Computed values

r²SCAN+rVV10 run on CsLiYI5 in C2/c finished: average Bader charge of Cs = 0.83 e, average Bader charge of Li = 0.90 e, average Bader charge of Y = 1.99 e, average Bader charge of I = -0.74 e
r²SCAN run on Tb3FeGaS7 in P63 (remark: 4f levels left out) finished: energy above hull (E_hull) = 12 meV per atom, crystal density = 5.55 g cm⁻³, net magnetic moment excluding 4f moments = 0.00 μB per formula unit
r²SCAN run on Y2ZrAlN in No. 123 finished: incompressibility = 108 GPa
r²SCAN run on Ir8In in No. 139, recoil-free γ-ray resonance absorption by iridium-193 finished: ⟨δ⟩ relative to Ir metal = -0.20 mm/s
r²SCAN run on CaGaSn2 in I4/mmm finished: mean atomic volume = 25 Å³/atom
r²SCAN+rVV10 run on RbMnThSe3 in No. 63 finished: formation enthalpy = -1.5 eV/atom
r²SCAN+U run on CaV3O8 in No. 12 finished: n-type DOS effective mass = 1.5 m_e, NC (300 K) = 4.6e+19 cm^-3, energy offset of the next same-spin conduction band = 0.19 eV, spin splitting between the conduction band edges = 0.51 eV, hole effective mass mp* = 9.6 m_e, DOS effective mass m*_DOS (holes) = 7.2 m_e
r²SCAN run on Ti3CrCo2 in P4/mmm finished: chromium site moment = -1.90 μ_B, cobalt site moment = 1.27 μ_B
r²SCAN run on Ca2Rh2In in Immm finished: incompressibility = 78 GPa
r²SCAN+rVV10 run on Rb3La2NdTe6 in No. 12 (remark: 4f levels left out) finished: energy above hull (E_hull) = 0.0 meV per atom, crystal density = 5.01 g cm⁻³
r²SCAN run on Ra2PuO2(PO4)2 in No. 12 finished: plutonium site moment = 1.65 μ_B
HSE run on PtV2Se7 in No. 12 finished: largest sphere-integrated V moment magnitude = 1.16 μ_B
r²SCAN shifted to the HSE06 gap run on Cs2NaInH6 in No. 225 finished: α_dir(589 nm) = 0.00 per μm, limiting efficiency of a 0.5-micrometre-thick solar cell based on the direct absorption spectrum = 0.6 %
r²SCAN run on WBe22 in No. 227 finished: main component Vzz of the EFG tensor at W = 0.00 ×10²¹ V/m²
r²SCAN+rVV10 shifted to the HSE06 gap run on BaPb2SnBr8 in P2/m finished: direct absorption onset at α = 1 μm⁻¹ = 3.20 eV, computed absorption edge offset above Eg = 0.31 eV, direct absorption onset at α = 10 μm⁻¹ = 3.64 eV, α_dir(589 nm) = 0.00 per μm, limiting efficiency of a 0.5-micrometre-thick solar cell based on the direct absorption spectrum = 2.4 %
r²SCAN run on MgGa3Sn in Pmmn finished: main component Vzz of the EFG tensor at Mg = 0.93 ×10²¹ V/m², EFG asymmetry parameter η at the Mg site = 0.61, absolute value of eQV_zz/h at the magnesium nucleus = 4.47 MHz, highest Mg NQR frequency = 1.26 MHz, main component Vzz of the EFG tensor at Sn = -2.60 ×10²¹ V/m², EFG asymmetry parameter η at the Sn site = 0.08
r²SCAN run on ScPt2Ge in No. 63 (remark: metallic, and in good metals electrons carry most of the heat) finished: bulk/shear modulus ratio = 2.74, compressional wave velocity = 4.48 km/s, transverse wave speed cT = 2.22 km/s, mean sound velocity vm = 2.49 km/s, Debye temperature = 290 K, amorphous limit of the lattice thermal conductivity = 0.76 W/(m K)
r²SCAN+rVV10 run on Ba3SnP4 in No. 62 finished: n-type DOS effective mass = 1.5 m_e, NC (300 K) = 4.8e+19 cm^-3, energy separation between the two lowest conduction bands = 0.00 eV, hole effective mass mp* = 0.52 m_e, DOS effective mass m*_DOS (holes) = 1.1 m_e, VB effective density of states at 300 K = 3e+19 cm^-3
r²SCAN run on CoGaSn in No. 216 finished: number of 3d electrons per cobalt atom in filled states = 8.1, occupied Co 3d band centre relative to EF = -1.37 eV, number of 4s electrons per gallium atom in filled states = 1.2, occupied Ga 4s band centre relative to EF = -6.54 eV, number of 4p electrons per gallium atom in filled states = 2.1, occupied Ga 4p band centre relative to EF = -3.87 eV
r²SCAN+rVV10 run on SnSe in R3m finished: linear pressure coefficient of Eg = -85.7 meV/GPa, computed bandgap volume deformation potential αV = 3.16 eV, K = 36.8 GPa; vs observed: SnSe (alpha-SnSe, GeS type, orthorhombic Pnma): bulk modulus 31.1 GPa (synchrotron powder XRD in DAC)
r²SCAN run on Ti4Al3 in No. 191 finished: mean atomic volume = 16 Å³/atom
r²SCAN run on NiRh2B2 in No. 15 finished: reflectivity for light of wavelength 450 nm = 46 %, reflectivity for light of wavelength 550 nm = 54 %, reflectivity for light of wavelength 633 nm = 56 %, reflectivity for light of wavelength 650 nm = 56 %
r²SCAN+rVV10 run on Cs3Ta2Ni3S8 in No. 5 finished: net spin magnetic moment including spin–orbit interaction = 2.99 μB per formula unit
r²SCAN run on europium(II) sulfide in No. 221 finished: europium site moment = 6.88 μ_B, sulfur site moment = -0.07 μ_B